Simulation summary

Hf<sub>3</sub>Ti<sub>3</sub>Mo<sub>2</sub>Ga<sub>4</sub> (C2/m); optB88-vdW; theoretical band gap: 0.00 eV
CaLa<sub>2</sub>PtN (P4/mmm); rev-vdW-DF2; theoretical band gap: 0.00 eV
Zn<sub>2</sub>TiO<sub>4</sub> (Imma), keeping the Zn<sub>2</sub>HfO<sub>4</sub> lattice; PBEsol; theoretical band gap: 1.62 eV [experiment: unstrained Zn2TiO4 (cubic inverse spinel, Fd-3m): optical gap = 3.56 eV (direct Tauc plot, phase assigned within multiphase powder, diffuse reflectance Tauc plot)]
AuCuSn (Imm2); HISS+SOC; theoretical band gap: 0.00 eV
YInSe<sub>2</sub> (R3m); DSH+SOC; theoretical band gap: 1.21 eV
Ta<sub>2</sub>NbRu (P4/mmm); LDA; theoretical band gap: 0.00 eV
GaAl<sub>2</sub>N<sub>3</sub> (Immm), -1.6% [010] uniaxial strain; MN12-SX; theoretical band gap: 4.59 eV [experiment: GaAl2N3 (alloy, P63mc): band gap = 4.87 eV (film, optical transmittance and reflectance)]
InGa<sub>3</sub>AlN<sub>5</sub> (R3m), (0001) in-plane biaxial strain of +1.6%, no out-of-plane cell relaxation; HISS; theoretical band gap: 2.80 eV
SrZnO<sub>2</sub> (Cmcm), keeping the BaZnO<sub>2</sub> lattice; r²SCAN+rVV10; theoretical band gap: 2.14 eV [experiment: SrZnO2 (Pnma): band gap = 3.95 eV (nanostructure, optical absorption edge)]
RaS<sub>2</sub> (C2/c), biaxial ε<sub>∥</sub> = +0.8%, (001) plane; HISS; theoretical band gap: 3.46 eV
Na<sub>2</sub>BaSnCl<sub>6</sub> (R3); HSE06; theoretical band gap: 4.77 eV
Be<sub>2</sub>Si<sub>2</sub>P<sub>3</sub>Sb (C2); r2SCAN; theoretical band gap: 1.02 eV
TaNbPt<sub>2</sub> (C2/m), biaxial ε<sub>∥</sub> = +2.4%, (001) plane; HSE06; theoretical band gap: 0.00 eV
YLuPAsO8 (I-4m2), on the lattice of YLuVAsO8; DD-RSH-CAM; theoretical band gap: 8.24 eV
GaAl<sub>4</sub>BAs<sub>6</sub> (Cm); GW (G0W0 from HSE06); theoretical band gap: 1.65 eV
BeCdGeS3O (P1), +2% biaxial strain in the (010) plane; PBEsol; theoretical band gap: 1.71 eV
BeZn<sub>4</sub>SSe<sub>4</sub> (R3m); HSE06; theoretical band gap: 2.72 eV
NS<sub>2</sub>O (P-1), at a pressure of 6 GPa; DD-r²SCANH; theoretical band gap: 2.85 eV
BeCdGe<sub>2</sub>As<sub>4</sub> (I-4), under uniaxial strain of +2% in the [001] direction, other dimensions fixed; rev-vdW-DF2; theoretical band gap: 0.17 eV
InGa5As3Sb3 (P3m1); LDA; theoretical band gap: 0.00 eV
Mo<sub>4</sub>SnGeC<sub>2</sub> (P-6m2); LDA; theoretical band gap: 0.00 eV
YPt<sub>2</sub>Ag (I4/mmm); BEEF-vdW; theoretical band gap: 0.00 eV
Au<sub>3</sub>Pd (P6<sub>3</sub>/mmc); PBEsol; theoretical band gap: 0.00 eV
Bi<sub>3</sub>S<sub>3</sub>O<sub>2</sub> (I4/mmm), (001) in-plane biaxial strain of +2.4%, no out-of-plane cell relaxation; HSE06+D3(BJ); theoretical band gap: 0.85 eV
HfSn2PtS8 (C2/m), +3% biaxial strain in the (100) plane, other dimensions held; DD-r²SCANH+SOC; theoretical band gap: 1.76 eV
Na<sub>2</sub>CaPbCl<sub>6</sub> (R3); HSE06; theoretical band gap: 5.40 eV
BeHgS<sub>2</sub> (Cm), biaxial ε<sub>∥</sub> = +1.5%, (001) plane; HSE06; theoretical band gap: 2.09 eV
MgSn<sub>2</sub>HgTe<sub>4</sub> (P2/m); HSE12s; theoretical band gap: 0.00 eV
Mg<sub>4</sub>RhCu (I422); HSE06; theoretical band gap: 0.00 eV
TaSbAs (P1); LDA; theoretical band gap: 0.00 eV
ZnScGaSe<sub>3</sub>Te (P1), keeping the ZnAlGaSe<sub>3</sub>Te lattice; LDA; theoretical band gap: 1.28 eV
HfVI6 (C2/m); HSEsol; theoretical band gap: 2.36 eV